Calculated properties

Task: estimate the DFT-PBEsol result for the iron nickel magnesium nitride FeNi2MgN [#123].
Answer: net magnetic moment 0.23 μB/atom

Task: estimate the DFT-PBEsol result for Ti3Co2Cu intermetallic [#123] (+1.5% biaxial strain in the (001) plane).
Answer: net magnetic moment 0.06 μB/atom

Task: estimate the WC result for Zr2VIn3 [R-3m] (on the lattice of Zr2VAl3).
Answer: net magnetic moment 0.12 μB/atom

Q: What does r²SCAN+rVV10 give for ScCo4Zn [F-43m] (+1.5% uniaxial strain along [111])?
A: The net magnetic moment is 0.97 μB/atom.

Task: estimate the DFT (LDA) result for L12 PtNi3.
Answer: net magnetic moment 0.46 μB/atom
In the lab, it shows a saturation moment per atom of 0.415 μB (Cu3Au type, 0 K, ordered state).

Task: estimate the DFT-HSE06 result for fct CoPt (-2.4% uniaxial strain along [110]).
Answer: net magnetic moment 1.26 μB/atom
When unstrained CoPt (P4/mmm) is measured, the net moment is 1.2 μB/atom.

Task: estimate the DFT-PBEsol result for CaFeOS [#4] (-2.4% biaxial strain in the (100) plane).
Answer: net magnetic moment 0.00 μB/atom

Task: estimate the r²SCAN+rVV10 result for MnIr2 [Cmmm] (+3.6% uniaxial strain along [010], other dimensions held).
Answer: net magnetic moment 0.94 μB/atom

Task: estimate the DFT-HSE06 result for the barium chromium sulfide Ba3Cr2S6 [#139].
Answer: net magnetic moment 0.55 μB/atom

Q: What does DFT (LDA) give for the iron nickel phosphide FeNiP [#189]?
A: The net magnetic moment is 0.40 μB/atom.

Q: What does optPBE-vdW give for the barium cobalt oxide Ba3CoO6 [#12] (on the lattice of Ba3IrO6)?
A: The net magnetic moment is 0.30 μB/atom.

Q: What does rev-vdW-DF2 give for the chromium germanide CrGe [#198] (+1.5% biaxial strain in the (001) plane, other dimensions held)?
A: The net magnetic moment is 0.52 μB/atom.

Q: What does DFT-r2SCAN give for Mg3Mn3Se4Te2 [P3m1] (+3% biaxial strain in the (0001) plane) (remark: not the ground state)?
A: The net magnetic moment is 1.25 μB/atom.

Task: estimate the DFT-r2SCAN result for quaternary Heusler MnCoNiSn (-0.5% biaxial strain in the (001) plane).
Answer: net magnetic moment 1.49 μB/atom
In experiments on unstrained MnCoNiSn (F-43m), the saturation moment per atom is 1.2 μB (5 K, magnetisation isotherm to 50 kOe).

Task: estimate the DFT (LDA) result for ScZrCoZn intermetallic [#99] (+3% shear strain between [001] and [100]).
Answer: net magnetic moment 0.00 μB/atom

Q: What does DFT-HSE06 give for Cu2CrGaO4 [C2/m]?
A: The net magnetic moment is 0.00 μB/atom.